Q: What does r2SCAN give for zinc-blende ZnS(110) (film 3.9 angstroms in thickness)?
A: The specific surface energy is 0.44 J m-2.

Task: estimate the PBEsol result for a neutral Fe-on-Al antisite in Co2FeAl in Fm-3m (32-atom cell) (remark: doubtful: the average over energy may be far from the value at the Fermi level itself, and can even change the other way).
Answer: spin polarization near the Fermi level -12.08 %

Task: estimate the PBEsol result for ordered ZnS0.75Te0.25 in P3m1.
Answer: atomic volume 21.3 Å³ per atom

Task: estimate the PW91 result for Si3GeSn2(100) in Imm2 (8.2 Å film with H-terminated surfaces).
Answer: VBM depth below vacuum 4.46 eV

Task: estimate the PBEsol result for ordered Ga0.25Al0.75N(11-20) in P3m1 (film 7.8 angstroms in thickness).
Answer: nearest-neighbor distance averaged over all atoms 1.851 Å, height difference between the highest and lowest nuclei in the film 6.414 Å and smallest interatomic separation 1.785 Å

Q: What does PBE give for a neutral Rb vacancy defect (v_Rb) in RbMnSb in P4/nmm (24-atom supercell, -1.5% in-plane biaxial strain, (001)-oriented in the ordered crystal's frame, pure-element reservoirs) (remark: doubtful: it includes the strain energy of another functional's geometry)?
A: The defect formation enthalpy ΔHf is 1.25 eV.

Task: estimate the r2SCAN+rVV10 result for ordered Hf0.5Ti0.5O2(100) in I-4m2 (film 7.8 angstroms in thickness).
Answer: electron affinity χ 3.71 eV

Task: estimate the PBEsol result for TiGaSb(100) in Fdd2 (film 3.9 angstroms in thickness).
Answer: specific surface energy 1.24 J m-2

Task: estimate the PBE result for Pt3Au2Cu in C2/m.
Answer: cell length a 9.511 Å, lattice parameter b 2.816 Å, lattice constant c 7.788 Å, density ρ 18.30 g cm⁻³, nearest-neighbor distance averaged over all atoms 2.736 Å and interaxial angle β in the conventional cell 114.9 °

Q: What does PBEsol give for TiTaRu2 in P4/mmm?
A: The cell length a is 3.068 Å and the lattice constant c is 6.281 Å.

Q: What does PBEsol give for silver indium sulfide in Ama2?
A: The E_f is -0.39 eV/atom.

Q: What does PBE give for omega-phase titanium(0001) (film 14.9 angstroms in thickness)?
A: The workfunction is 3.34 eV.
In experiments on Ti (hcp, P63/mmc), the work function is 4.45 eV ((0001) face).

Q: What does LDA give for TlGaPAs(11-20) in P3m1 (film 10.2 angstroms in thickness)?
A: The VBM depth below vacuum is 5.01 eV.

Task: estimate the vdW-DF-cx result for a (0001) slab of ruthenium (~8 Å thick, outermost Ru replaced by Ir).
Answer: mean density of states in a window of roughly ±0.2 eV centred on EF 0.899 states/eV per atom

Q: What does PBE give for aluminum tantalate(001) in C2/m (film 12.3 angstroms in thickness)?
A: The electron affinity χ is 2.84 eV.

Task: estimate the SevenNet-0 (machine-learned potential) result for ordered NiGe0.5Si0.5 in Pmc21.
Answer: atomic volume 12.9 Å³ per atom

Task: estimate the PBE+D3(BJ) result for In substituting for Mo (12-fold site) in Ta2Mo2S5Te3 in Cm (12.5% In).
Answer: cell length a 26.25 Å, lattice parameter b 3.342 Å, lattice constant c 5.774 Å, mean dopant–neighbour distance over the 2 closest atoms 2.535 Å and relative change in volume per atom 1.467 %

Task: estimate the PBEsol result for Ge substituting for Al (site 1 of 2) in Al2B3N5 in Cm (1 in 6).
Answer: cell length a 9.052 Å, lattice parameter b 2.754 Å, lattice constant c 6.916 Å, mean dopant–neighbour distance over the 4 closest atoms 1.869 Å and relative change in volume per atom 0.496 %

Task: estimate the PBE result for beta-lithium orthovanadate.
Answer: cell length a 6.349 Å, lattice parameter b 5.473 Å and lattice constant c 5.003 Å
Experiment gives it a = 6.326, b = 5.446, c = 4.947 Å (diffraction, on the paper's own axes).

Q: What does PBEsol give for a neutral Se-on-Ge antisite (site 1 of 2) in a sheet of GeAsSe (24-atom cell) (remark: doubtful)?
A: The electron affinity χ is 4.26 eV.

Task: estimate the LDA result for strontium subnitride(11-20) in R-3m (film 9.5 angstroms in thickness).
Answer: workfunction 2.43 eV

Task: estimate the PBE result for Ni2PAsS2 in P21.
Answer: As–neighbour distance averaged over the 4 closest atoms 2.369 Å

Q: What does MACE-MPA-0 (machine-learned potential) give for ordered Zr0.5Ti0.5O2(001) in P21 (film 5.1 angstroms in thickness)?
A: The specific surface energy is 1.87 J m-2.

Task: estimate the LDA result for AuAg3(0001) in P63/mmc (film 11.8 angstroms in thickness).
Answer: workfunction 5.08 eV

Q: What does LDA give for HfTiVN3 in P3m1?
A: The mean density of states in a window of roughly ±0.4 eV centred on EF is 0.510 states/eV per atom.

Q: What does PBEsol give for Li2MgZrO4(100) in I-4m2 (film 6.3 angstroms in thickness)?
A: The VBM depth below vacuum is 5.15 eV.

Task: estimate the PBE result for MnFeNi2(110) in P4/mmm (film 3.7 angstroms in thickness).
Answer: nearest-neighbor distance averaged over all atoms 2.439 Å, height difference between the highest and lowest nuclei in the film 2.113 Å and smallest interatomic separation 2.406 Å

Q: What does SCAN give for nickel?
A: The net magnetization is 0.78 μ_B/atom.
Experiment gives it a saturation moment per atom of 0.606 μB (fcc, 0 K).

Q: What does PBE give for cobalt in Fd-3m?
A: The atomic volume is 11.5 Å³ per atom.
When Co (Fm-3m) is measured, the volume is 11.17 Å³/atom (diffraction).

Task: estimate the r2SCAN+rVV10 result for a neutral Te vacancy (next to 1 Bi and 5 Sb) in BiSb3Se2Te4 in P1 (30-atom cell, from the pure elements) (remark: doubtful: it includes the strain energy of another functional's geometry).
Answer: defect formation enthalpy ΔHf 1.56 eV

Task: estimate the LDA result for Mg substituting for Al (site 2 of 2) in Ga2AlN3 in Cm (16.7% Mg) (remark: doubtful).
Answer: net spin magnetisation per cell 0.000 μ_B and largest atomic spin magnetic moment 0.000 μ_B

Q: What does LDA give for wurtzite indium antimonide(10-10) (film 7.9 angstroms in thickness)?
A: The nearest-neighbor distance averaged over all atoms is 2.764 Å, the height difference between the highest and lowest nuclei in the film is 5.882 Å and the smallest interatomic separation is 2.731 Å.